crystal  space group  system  method  remark  result  experimental value
rhombohedral KBiS$_2$ (potassium bismuth sulfide)  R$\bar{3}$m, rhombohedral  (11$\bar{2}$0) slab, 4.2 Å thick film  PBE  -  calculated smallest direct gap 2.422 eV  bulk KBiS2 (alloy, Fm-3m): band gap 1.23 eV (diffuse reflectance)
half-Heusler TiPtSn  F-43m  neutral Pt-on-Sn antisite, 24-atom cell, from the pure elements  PBE  doubtful: it includes the strain energy of another functional's geometry  formation energy 2.1 eV  -
trigonal InGaP$_2$  P3m1, trigonal  (11$\bar{2}$0) slab, 4.0 Å thick film  PBEsol  -  surface energy 0.6 J/m2  -
ZnCdIn4O8  F-43m  -  PBE+D3(BJ)  -  volume 14 Å³/atom  -
1T-tin(IV) selenide  -  sheet, thickness of 2 layers  MACE-MPA-0+D3(BJ) (machine-learned potential)  -  cleavage energy 0.4 J/m2  -
tetragonal GaPO$_4$ (gallium orthophosphate)  I$\bar{4}$, tetragonal  (100) slab, 7.4 Å thick film  WC  doubtful: it includes the strain energy of another functional's geometry  surface energy 0.9 J/m2  -
tetragonal PbTiO$_3$ (PTO)  I4/mcm, tetragonal  -  MACE-MPA-0+D3(BJ) (machine-learned potential)  -  formation energy -2.5 eV/atom  PbTiO3 (P4mm): formation enthalpy -1191 kJ/mol (single crystal, 298 K, Knudsen effusion mass spectrometry with DSC heat capacities)
CuPt-ordered GaAlAs$_2$  -  -  revPBE+D3(BJ)  doubtful: it includes the strain energy of another functional's geometry  formation energy -0.3 eV/atom  -
rutile hafnia  P4$_2$/mnm, tetragonal  (001) slab, 6.4 Å thick film  HSEsol  -  electron affinity 2.0 eV  HfO2 (phase not stated): electron affinity 2.7 eV
monoclinic SnSSe  Cm, monoclinic  sheet, 1-layer  optB88-vdW  doubtful  electron affinity 5.4 eV  -
cubic CsRbO  F$\bar{4}$3m, cubic  -  PBEsol  -  calculated band gap 1.6 eV  -
alpha-Sr$_2$CrO$_4$  I4/mmm, tetragonal  (001) slab, 6.3 Å thick film  PBE  -  magnetic moment 0.3 μB/atom  -
Fe3Ni2  Fmmm  -  PBE  -  density of states within about 0.2 eV of the Fermi level 0.940 states/eV per atom; spin polarisation near the Fermi level -37.09 %; largest spin moment on one atom 2.571 μB  Fe0.6Ni0.4 (alloy, Fm-3m): ordered moment 2.44 μB (polycrystal, for Fe, 298 K, disordered, neutron scattering)
monoclinic Fe$_2$MoNi$_2$  C2/m, monoclinic  -  PBE  -  density 8.869 g/cm³; mean distance to the nearest neighbour 2.444 Å; lattice constant a 11.70 Å; lattice constant b 4.199 Å; lattice constant c 2.519 Å; β of the conventional cell 100.5 °  -
wurtzite GaSb  P63mc  (10-10) surface, 11.4 Å film  PBE  -  mean distance to the nearest neighbour 2.661 Å; distance between the film's outermost nuclei 9.452 Å; shortest distance between two atoms 2.611 Å  -
trigonal InGa$_3$Te$_4$  P3m1, trigonal  lead at the gallium position (site 1 of 3), 1 out of 12  PBE+D3(BJ)  doubtful: the moment doesn't fit the electron count, so bands are partly filled on this k-mesh  net spin moment of the cell 0.703 μB; largest spin moment on one atom 0.052 μB  -
AgCuSn  I4/mmm  (001) surface, 12.8 Å film  PBEsol  doubtful  density of states within about 0.2 eV of the Fermi level 0.354 states/eV per atom  -
cubic Li$_4$Zn$_4$As$_3$P  P$\bar{4}$3m, cubic  -  PBE  -  calculated band gap 0.8 eV  -
B1 tin carbide  -  (001) slab, 9.5 Å thick film  LDA  doubtful  density of states within about 0.2 eV of the Fermi level 0.427 states/eV per atom  -
monoclinic SrHfTaNbO$_8$  Cm, monoclinic  -  PBEsol  doubtful  hole mass (harmonic mean over directions) 3.506 m_e  -
rhombohedral YOF  R-3m  (0001) surface, 6.3 Å film  HSE06@PBE  -  calculated smallest direct gap 6.580 eV  bulk YOF (R-3m): band gap 7.2 eV (powder)
hexagonal close-packed sodium  -  -  SevenNet-0 (machine-learned potential)  -  volume 38 Å³/atom  volume 37.81 Å³/atom (5 K, diffraction)
InSb (indium(III) antimonide)  -  (110) slab, 18.8 Å thick film  PBE  -  surface energy 0.4 J/m2  -
rhombohedral InTe (indium monotelluride)  R3m, rhombohedral  sheet, 1-layer  HSE06  -  electron affinity 3.5 eV  -
tetragonal NaBi  P4/mmm, tetragonal  -  PBEsol  -  lattice constant a 3.384 Å; lattice constant c 4.847 Å  a = 3.46 Å (tetragonally distorted CsCl (AuCu type), CsCl-like cell, one formula unit)
rock-salt CsF  Fm-3m  (110) surface, 10.5 Å film  LDA  -  electron affinity 1.1 eV  -
orthorhombic TiGeSi  F222, orthorhombic  -  PBEsol  -  density of states within about 0.2 eV of the Fermi level 0.376 states/eV per atom  -
tetragonal tungsten disilicide  I4/mmm, tetragonal  (110) slab, 6.9 Å thick film  PET-MAD-S 1.6 (machine-learned potential)  -  surface energy 2.3 J/m2  -
orthorhombic KSi$_3$P$_3$  Pnma, orthorhombic  -  PBE  -  density 2.139 g/cm³; mean distance to the nearest neighbour 2.417 Å; lattice constant a 9.778 Å; lattice constant b 3.578 Å; lattice constant c 19.20 Å; mean distance from Si to its 3 nearest neighbours 2.313 Å  -
RbAu4In6  P-6m2  Cu substituting for Au (9-fold site), 25% Cu  r²SCAN  -  lattice constant a 8.125 Å; lattice constant c 4.415 Å; mean distance from the doped site to its 9 nearest neighbours 2.840 Å; change in volume per atom -3.005 %  -
tetragonal VSb$_2$ (vanadium diantimonide)  I4/mcm, tetragonal  (101) slab, 6.3 Å thick film  r²SCAN  doubtful: it includes the strain energy of another functional's geometry  surface energy 0.6 J/m2  -
tetragonal Hf$_2$ZrCN$_2$  I4/mmm, tetragonal  -  r2SCAN+SOC  -  density of states within about 0.4 eV of the Fermi level 0.219 states/eV per atom  -